Formula  Symmetry  experiment  Functional  Remark  Result
BiISe  P2₁/m  BiISe (Pnma): smallest direct gap 1.39 eV (film, room-temperature photoluminescence peak), optical gap 1.28 eV (optical absorption)  HSE  -  calculated Eg^dir 2.09 eV; calculated E_gap with SO coupling 1.04 eV; calculated lowest direct bandgap including spin-orbit interaction 1.15 eV
CaS₄Ti₂  P-1  -  HSE  -  calculated Eg^dir 1.11 eV
P₆Pt₄Sr  C2/c  -  HSE  -  calculated Eg^dir 0.96 eV; calculated E_gap with SO coupling 0.84 eV; calculated lowest direct bandgap including spin-orbit interaction 0.99 eV
BaCo3(P2O7)2  P21/c  -  HSE  -  calculated Eg^dir 4.86 eV
Cu₃F₁₂PdRb₂  R-3m  -  HSE  -  calculated Eg^dir 3.15 eV
MgSe₄Sn₂  C2  -  HSE  -  calculated Eg^dir 1.45 eV; calculated E_gap with SO coupling 1.24 eV; calculated lowest direct bandgap including spin-orbit interaction 1.41 eV
C10H4Br4N2  Cc  -  HSE  -  calculated Eg^dir 4.25 eV; calculated E_gap with SO coupling 4.16 eV
As₃Co₃H₂NaO₁₂  C2/c  -  HSE  -  calculated Eg^dir 3.95 eV
PbNbVO6  P3  -  HSE  -  calculated Eg^dir 3.22 eV; calculated E_gap with SO coupling 2.88 eV; calculated lowest direct bandgap including spin-orbit interaction 3.11 eV
CrO₆SrTe  P312  -  r²SCAN  -  calculated Eg^dir 0.97 eV; calculated E_gap with SO coupling 0.95 eV
O₃Pt₂Rb  R-3m  -  HSE  -  calculated Eg^dir 2.50 eV; calculated E_gap with SO coupling 1.84 eV; calculated lowest direct bandgap including spin-orbit interaction 2.44 eV
MoO₂Rb₂S₂  C2/c  -  HSE  -  calculated Eg^dir 3.15 eV; calculated E_gap with SO coupling 2.90 eV
F₄HgPb  I4/mcm  -  HSE  -  calculated Eg^dir 3.39 eV; calculated E_gap with SO coupling 3.31 eV; calculated lowest direct bandgap including spin-orbit interaction 3.31 eV
Nd₂PaRb₂Se₆  C2/m  -  r2SCAN+rVV10  4f levels left out  calculated Eg^dir 0.73 eV; calculated E_gap with SO coupling 0.59 eV
CaHfNa₂S₄  P2/m  -  r²SCAN  -  calculated Eg^dir 1.61 eV; calculated E_gap with SO coupling 1.61 eV
La₂MgMnO₈Sr₂  Pmm2  -  HSE  -  calculated Eg^dir 3.77 eV
HfIr₂Li₂Sn₂Ti  P-4m2  -  r²SCAN  -  calculated Eg^dir 1.67 eV; calculated E_gap with SO coupling 1.19 eV
Cs2ReClF5  I4mm  -  HSE  -  calculated Eg^dir 3.92 eV
AcGdO₃  Pnma  -  HSE  -  calculated Eg^dir 5.65 eV; calculated E_gap with SO coupling 5.52 eV
Ca₂NaO₄Tl  Imma  -  r²SCAN  -  calculated Eg^dir 2.00 eV; calculated E_gap with SO coupling 1.77 eV
K2AmCl8  C2/m  -  r2SCAN+rVV10  -  calculated Eg^dir 0.79 eV; calculated E_gap with SO coupling 0.71 eV
O₁₂Sb₅Sm₃  I-43m  -  HSE  4f levels left out  calculated Eg^dir 4.26 eV; calculated E_gap with SO coupling 4.25 eV; calculated lowest direct bandgap including spin-orbit interaction 4.25 eV
Ca4CoNi2C5  C2/m  -  r²SCAN  -  calculated Eg^dir 0.36 eV
C₁₇H₁₃F₃O₂S  P-1  -  HSE  -  calculated Eg^dir 3.55 eV; calculated E_gap with SO coupling 3.50 eV